Simulation summary

When RbBaVO3 in Cmce is calculated with PBE+U, the lattice parameter a is 5.998 angstrom, the b is 11.85 angstrom and the unit-cell parameter c is 13.16 angstrom.
When Ba3ZrRu2O9 in P63/mmc (-2.4% biaxial strain in the (0001) plane) is calculated with DFT-PBEsol, the lattice parameter a is 5.621 angstrom, the unit-cell parameter c is 14.49 angstrom, the ρ is 7.112 g/cm3, the average nearest-neighbor distance ⟨d_NN⟩ is 2.146 angstrom, the shortest O–X distance (X in the first shell) is 1.965 angstrom and the longest O–neighbour distance in the first coordination sphere is 2.060 angstrom. When unstrained Ba3ZrRu2O9 (P63/mmc) is measured, a = 5.783, c = 14.251 Å (diffraction).
We ran DFT-PBE on intermetallic ZrCuPb in P6₃/mmc, #194 and found that its lattice parameter a is 4.590 angstrom, its unit-cell parameter c is 6.507 angstrom, its ρ is 10.13 g/cm3, its average nearest-neighbor distance ⟨d_NN⟩ is 2.803 angstrom, its shortest Cu–X distance (X in the first shell) is 2.650 angstrom and its longest Cu–neighbour distance in the first coordination sphere is 2.650 angstrom.
When intermetallic LiYCu₄ in F4̄3m, #216 is calculated with DFT-PBEsol, the lattice parameter a is 7.060 angstrom, the ρ is 6.606 g/cm3, the average nearest-neighbor distance ⟨d_NN⟩ is 2.622 angstrom, the shortest Cu–X distance (X in the first shell) is 2.469 angstrom and the longest Cu–neighbour distance in the first coordination sphere is 2.523 angstrom.